DFT results

Formula & Symmetry & Case & Theory & Remark & Result & experiment \\
\hline
LaZrPd6 & P4/mmm & -0.75% uniaxial strain along [100] & r2SCAN-L & - & calculated band gap 0.00 eV & - \\
C6Br6 & #14 & lattice fixed to that of C6I6 & HSE06+D3 & doubtful & orientationally averaged effective hole mass (harmonic average) 3.476 m0 & - \\
ZrFr2H6 & #164 & - & PET-MAD-S 1.6+D3(BJ) (machine-learned potential) & - & GH 8.23 GPa; VRH-averaged elastic modulus E 20.94 GPa; elastic constant C11 32.19 GPa; elastic constant C12 10.92 GPa; elastic constant C13 12.02 GPa; elastic constant C33 14.82 GPa & - \\
ZnMg5Se3Te3 & #156 & +0.75% (11-20) biaxial strain & PET-MAD-S 1.6 (machine-learned potential) & - & energy difference ΔE with respect to the unstrained lattice 0.677 meV per atom; mean in-plane stress (negative in compression) 0.508 GPa & - \\
FeMnRb2C6N6 & #225 & +1% strain along the [111] axis, no transverse cell relaxation & AM05 & - & magnetization M 0.06 μ_B/atom & - \\
ZrCdSi2O7 & #5 & -4.5% strain along the [100] axis, no transverse cell relaxation & LDA & - & calculated min. direct gap 3.885 eV & - \\
V2KS2O & #123 & (001) in-plane biaxial strain of +1.6%, no out-of-plane cell relaxation & GGA-PBEsol & - & density of electronic states g(E) within roughly 0.4 eV on either side of the Fermi level 0.370 states/eV per atom; largest local spin magnetic moment μ_spin 1.384 μB; energy difference ΔE with respect to the unstrained lattice 7.618 meV per atom; mean in-plane stress (negative in compression) 4.258 GPa & - \\
FeIr8 & #139 & - & v2-sregTM & - & magnetization M 0.19 μ_B/atom & - \\
Ni5PbSi & P4/mmm & - & r²SCAN & - & formation energy -0.11 eV/atom & - \\
15R-zinc monosulfide & #160 & - & Stillinger-Weber (force field) & - & mean atomic volume 19.7 Å³ per atom & volume 19.85 Å³/atom (15-layer polytype, diffraction) \\
MgSb4 & P21/c & - & PET-MAD-S 1.6 (machine-learned potential) & - & frequency of the lowest Γ-point optical mode (negative values denote imaginary frequencies) 52.03 cm-1 & - \\
copper aluminium disulphide & #31 & - & HSEsol & - & calculated band gap 1.23 eV & CuAlS2 (chalcopyrite, I-42d): band gap 3.5 eV (298 K) \\
Li2Sr2STeF2 & #99 & - & HSE06+BSE & - & reflectivity at 589 nm 14.92 %; 589 nm refractive index 2.259 & - \\
C4N5Te3 & #2 & - & vdW-DF2 & - & density of electronic states g(E) within roughly 0.4 eV on either side of the Fermi level 0.197 states/eV per atom & - \\
MoPbF6 & #148 & - & r²SCAN & - & density of electronic states g(E) within roughly 0.2 eV on either side of the Fermi level 0.971 states/eV per atom; spin polarization ratio near the Fermi energy 100 %; largest local spin magnetic moment μ_spin 1.745 μB & - \\
Na3Ba3Sb2Bi & #189 & - & GGA-PBEsol & - & formation energy -0.85 eV/atom & - \\
LiIrPb2O6 & R3 & - & GGA-PBEsol & - & frequency of the lowest Γ-point optical mode (negative values denote imaginary frequencies) 77.35 cm-1 & - \\
CdPbSe2 & #156 & - & LDA & doubtful: it includes the strain energy of another functional's geometry & formation energy -0.34 eV/atom & - \\
Ir8Fe3 & #12 & [001], [010] shear strain component = +3.38% & LDA & - & density of electronic states g(E) within roughly 0.4 eV on either side of the Fermi level 1.184 states/eV per atom; spin polarization ratio near the Fermi energy 0.01 %; largest local spin magnetic moment μ_spin 1.677 μB & - \\
Ti2PtPdGa2 & P-6m2 & - & optB88-vdW & - & density of electronic states g(E) within roughly 0.2 eV on either side of the Fermi level 0.646 states/eV per atom & - \\
elemental sulfur & #154 & at 0.5 GPa & r2SCAN+D3(BJ) & - & orientationally averaged effective hole mass (harmonic average) 1.383 m0 & - \\
ScGaMgSe2STe & #1 & - & PET-MAD-S 1.6 (machine-learned potential) & - & bulk modulus B 32 GPa & - \\
K2CdSiTe4 & Fmm2 & +0.75% biaxial strain in the (010) plane & DD-PBE0+SOC & - & calculated min. direct gap 1.470 eV & - \\
tI16-B2CO & - & - & GGA-PBEsol & - & calculated min. direct gap 3.547 eV & - \\
Sn4CuAgNi2 & #164 & - & HSE & - & calculated band gap 0.00 eV & - \\
BiPbRb & #186 & - & GGA-PBEsol & - & frequency of the lowest Γ-point optical mode (negative values denote imaginary frequencies) 21.09 cm-1 & - \\
HgKTe & #12 & - & GGA-PBEsol & - & mean atomic volume 34.8 Å³ per atom & - \\
PbCdCu2Te4 & #121 & - & PBEsol+D3 & - & density of electronic states g(E) within roughly 0.2 eV on either side of the Fermi level 0.257 states/eV per atom & - \\
Bi2RaO6 & #162 & - & SCAN & - & average electron effective mass 0.40 m0 & - \\
Re8Ge & #139 & - & r²SCAN & - & D_calc 19.43 g/cc; ⟨dNN⟩ 2.648 Å; length of lattice vector a 8.256 Å; c-axis lattice parameter 3.917 Å; average distance from the Re site to its 12 nearest neighbors 2.751 Å & - \\
RhPbRbF6 & #216 & at 4 GPa & WC & - & average electron effective mass 0.73 m0 & - \\
Au2La3 & #127 & - & r²SCAN & - & D_calc 9.200 g/cc; ⟨dNN⟩ 3.194 Å; length of lattice vector a 8.518 Å; c-axis lattice parameter 4.034 Å; shortest interatomic distance involving Au 3.097 Å & a = 8.431, c = 4.062 Å (single crystal, 295 K, single-crystal X-ray diffraction) \\